Calculated properties

Calculations on 2H-ZnSe(10-10) (13.8 Å slab) with PBEsol+D3(BJ) (remark: doubtful: it includes the strain energy of another functional's geometry) yield a surface energy per unit area of 0.62 J/m2. Experiment gives ZnSe (F-43m) a surface energy of 0.6 J/m² ((110) face, fracture energy, fracture experiments). Calculations on substitutional sodium on the calcium site (Na_Ca) in calcium niobium oxide Ca₃NbO₄ [Pm-3m, #221] (substituted fraction x = 1/12) with r2SCAN+SOC (remark: doubtful: it includes the strain energy of another functional's geometry) yield a substitution energy of 1.36 eV. With WC, we obtain for substitutional hafnium on the lanthanum site (Hf_La) in lithium lanthanum tin phosphide LiLaSnP₂ [Pmmm, #47] (dopant: Hf, 16.7%) a mean density of states in a window of roughly ±0.4 eV centred on E_F of 0.322 states/eV per atom. Calculations on a neutral C interstitial in TaNbS4 [P-6m2] (24-atom cell) with PBE (remark: doubtful) yield a mean density of states in a window of roughly ±0.4 eV centred on E_F of 0.531 states/eV per atom. With LDA, we obtain for the (11-20) surface of cadmium zinc sulfide CdZnS₂ [P3m1, #156] (4.0 Å slab) an EA of 4.02 eV. With PBE, we obtain for the (110) surface of yttrium indium nitride YInN₂ [P4/mmm, #123] (7.2 Å slab) a surface energy per unit area of 0.80 J/m2. With HSE06@PBE, we obtain for rocksalt MgSe(001) (8.2 Å slab) a theoretical bandgap of 2.75 eV. Measurements on bulk MgSe (zincblende, F-43m) find a band gap of 4.0 eV. Calculations on neutral interstitial hydrogen (Hᵢ) in δ-HfN (supercell size: 32 atoms) with r2SCAN yield a mean density of states in a window of roughly ±0.4 eV centred on E_F of 0.270 states/eV per atom. With PBEsol, we obtain for a neutral gallium vacancy (V_Ga) (site 2 of 3) in gallium aluminum oxide Ga₃AlO₆ [R3, #146] (supercell size: 40 atoms) a total spin magnetic moment of the cell of 3 Bohr magnetons and a largest local magnetic moment (spin contribution) of 0.388 Bohr magnetons. Calculations on substitutional phosphorus on the tellurium site (P_Te) in tetradymite-type Sb₂SeTe₂ (25% P-doped, under +2% (0001) epitaxial strain) with PBE+D3(BJ) yield a unit-cell edge length a of 4.272 Å, a c lattice constant of 26.78 Å, a mean dopant–neighbour distance over the 3 closest atoms of 2.754 Å and a change in cell volume per atom of -6.555 %. With MACE-MPA-0 (machine-learned potential), we obtain for substitutional sulfur on the nitrogen site (S_N) (next to 4 Ga) in AlGa₃N₂P₂ [Cm, #8] (substituted fraction x = 1/8) a substitution energy of -0.78 eV. With r2SCAN+D4, we obtain for the lithium calcium antimonide LiCaSb [P4/nmm, #129] ((001) biaxial strain ε_∥ = +1%, ordered-cell indexing) a theoretical widest DOS gap near the Fermi level E_F of 1.115 eV and a theoretical energy separation between the highest filled and lowest empty states of 1.115 eV. Calculations on CuP2 [P21/c] with PBEsol yield an enthalpy of formation of -0.16 eV atom⁻¹. Measurements on it find a formation enthalpy of -121 kJ/mol (298 K). Calculations on substitutional lead on the gallium site (Pb_Ga) in wurtzite GaAs [P6₃mc, #186] (substituted fraction x = 1/24) with PBEsol yield a unit-cell edge length a of 4.018 Å, a c lattice constant of 6.608 Å, a mean dopant–neighbour distance over the 4 closest atoms of 2.715 Å and a change in cell volume per atom of 2.142 %. Calculations on Sn₄SiGe₃ [Cm, #8] with PBE yield a volume per atom of 29.4 Å^3/atom. With PBE, we obtain for a (100) surface slab of Ag-Al compound AgAl₃ (approximately 10 Å thick, {111} in cubic notation, with indium replacing the outermost aluminum) an E_vac − E_F of 3.87 eV. Calculations on a two-dimensional crystal of SnGeF₄ [P2₁, #4] (thickness of 2 layers) with rVV10 yield a cleavage energy of 0.47 J/m2. With LDA (VWN), we obtain for the (0001) surface of Cu-Sn compound Cu₃Sn [P6₃/mmc, #194] (6.4 Å slab) a mean density of states in a window of roughly ±0.2 eV centred on E_F of 0.389 states/eV per atom. With RPBE, we obtain for Au₃AsS₃ [R3c, #161] (remark: doubtful) an average electron effective mass of 0.34 m_0. With PBEsol, we obtain for HgCd₃STe₃ [R3m, #160] a volume per atom of 31.7 Å^3/atom. Calculations on the cesium tin iodide Cs₂SnI₆ [Fm-3m, #225] with PBE yield a unit-cell edge length a of 12.04 Å, a density of 4.358 g/cm³, a mean nearest-neighbor separation of 3.210 Å and a closest atom–atom distance of 2.911 Å. Experimentally, it has a = 11.628 Å (cubic vacancy-ordered perovskite, powder XRD). With r2SCAN, we obtain for a neutral niobium-on-germanium antisite (Nb_Ge) (site 1 of 2) in ScGe₂NbO₈ [I-4, #82] (24-site supercell, all Δμ = 0 relative to the elemental phases) (remark: doubtful: it includes the strain energy of another functional's geometry) an E_form of -2.68 eV. Calculations on the barium strontium molybdenum oxide BaSrMoO₄ [I4mm, #107] with PBEsol yield a mean density of states in a window of roughly ±0.4 eV centred on E_F of 0.364 states/eV per atom. Calculations on a two-dimensional crystal of indium gallium selenide InGaSe₂ [P3m1, #156] (1-layer) with r2SCAN+D3(BJ) (remark: doubtful) yield an EA of 4.09 eV.